VNbMoP3 (No. 146) by SOGGA → volume 14.1 Å³ per atom
scandium digermanide (No. 63), +3.6% uniaxial strain along [001], other dimensions held by r²SCAN → calculated band gap 0.00 eV [experiment: unstrained ScGe2 (Cmcm): band gap 0 eV (a metal, no gap)]
Cs2SrI3Cl (Immm) by r2SCAN+D4 → volume 50.0 Å³ per atom
SrSnN2O8 (No. 12) by SevenNet-l3i5 (machine-learned potential) (remark: doubtful: the cell is unstable against strain in DFT) → bulk modulus 75 GPa
YCoP2 (I-4m2) by optB88-vdW → volume 16.7 Å³ per atom
ordered Hf0.75Zr0.25N (No. 65) by HSE → density of states within about 0.2 eV of the Fermi level 0.223 states/eV per atom
ordered Mg0.75Zn0.25O (No. 65), at 8 GPa by r²SCAN → mean lattice thermal conductivity at 300 K 29.45 W/(m K), mean lattice thermal conductivity at 300 K with a single isotope of each element 31.18 W/(m K)
ZnIn2GeN4 (No. 121) by GGA-PBEsol → volume 13.3 Å³ per atom
AgSc2BiSe2 (No. 119) by GGA-PBEsol → volume 29.5 Å³ per atom
K5AuBr4 (No. 12), on the lattice of K5AuCl4 by evGW@r2SCAN → calculated band gap 6.40 eV
ZrTaGa (No. 129) by HSE12s → density of states within about 0.2 eV of the Fermi level 0.611 states/eV per atom
MoSi2-type Au2Al (No. 139), +0.5% biaxial strain in the (001) plane by DFT-LDA (remark: without LO-TO splitting) → highest zone-center phonon frequency 215 cm⁻¹
Ba3Sc2Cu2O5S2 (No. 139), -2.25% uniaxial strain along [001] by r2SCAN+D3(BJ)-ATM → static dielectric constant 20.8
Sr3CaN2Br2 (No. 6) by GGA-PBEsol → density 4.447 g/cm³, mean distance to the nearest neighbour 2.683 Å, lattice constant a 6.645 Å, lattice constant b 3.837 Å, lattice constant c 7.523 Å, β of the conventional cell 107.2 °
ScInGaAl (No. 47) by GGA-PBEsol → volume 18.5 Å³ per atom
MgCd3SSe3 (No. 160), +1% biaxial strain in the (0001) plane by GGA-PBEsol → volume 27.0 Å³ per atom
Cu2Al3 (No. 164), +1% uniaxial strain along [11-20] by GGA-PBEsol → density of states within about 0.2 eV of the Fermi level 0.252 states/eV per atom, energy relative to the unstrained cell 0.625 meV/atom, uniaxial stress, positive in tension 1.337 GPa
CsLiCdTeSe (No. 20) by HSE → formation energy -1.11 eV per atom
Ni2CuSn (P63/mmc) by GGA-PBEsol → volume 13.7 Å³ per atom [experiment: Ni2CuSn (Fm-3m): volume 13.05 Å³/atom (diffraction)]
ZrMnCoSi (F-43m) by GGA-PBEsol (remark: doubtful: the gap is so narrow that the bands may be crossed or inverted) → calculated band gap 0.14 eV
NiAsTe (No. 31) by GGA-PBEsol → density of states within about 0.2 eV of the Fermi level 0.510 states/eV per atom, shear modulus (Hill average) 46.06 GPa, Young's modulus (Hill average) 120.8 GPa, Poisson's ratio (Hill average) 0.312, longitudinal speed of sound in a polycrystal 4.687 km/s, transverse speed of sound in a polycrystal 2.451 km/s
Zr2In2N (No. 166) by r²SCAN → resistivity from phonons at 300 K (in the basal plane) 26.89 μΩ cm, resistivity from phonons at 300 K (along c) 55.20 μΩ cm, electron-phonon coupling constant λ 0.485, electrons' mean free path at 300 K 5.746 nm
Ba2Sr2AsBiO (No. 44) by r2SCAN+D3(BJ)-ATM → hole mass (harmonic mean over directions) 0.312 m_e, energy of mixing from Sr4AsBiO and Ba4AsBiO in the I4mm structure 13.54 meV/atom
CdZrZn2 (No. 123), on the lattice of MgZrZn2 by DFT-LDA → density of states within about 0.2 eV of the Fermi level 0.438 states/eV per atom, mean Fermi velocity 6.057 10⁵ m/s
Nb4Mo3Pt (No. 47) by r2SCAN+D3(BJ)-ATM → formation energy -0.26 eV per atom
SrCuCl4 (No. 140) by PBEsol+DMFT (remark: not the ground state) → largest lasting moment of a d shell in the paramagnet 0.942 μB, largest instantaneous moment of a d shell 0.974 μB
CdIn4P4Se (R3m) by r2SCAN+D3(BJ) → hole mass (harmonic mean over directions) 0.198 m_e
indium phosphide (No. 136) by Vashishta (force field) → volume 27.6 Å³ per atom [experiment: InP (F-43m): volume 25.03 Å³/atom (diffraction)]
ScTlTe3 (No. 36) by SOGGA11 (remark: doubtful: it includes the strain energy of another functional's geometry) → formation energy -0.68 eV per atom
Cu4Sn (No. 87), -0.8% biaxial strain in the (001) plane by r²SCAN → lattice constant a 5.898 Å, lattice constant c 3.853 Å, density 9.238 g/cm³, mean distance to the nearest neighbour 2.543 Å, shortest distance from Sn to its first shell of neighbours 2.648 Å, longest distance from Sn to its first shell of neighbours 2.707 Å
Ga3AlSbAs3 (No. 6) by HISS → calculated smallest direct gap 1.226 eV
KSnH (No. 40), -1% biaxial strain in the (001) plane by DFT-LDA → volume 24.7 Å³ per atom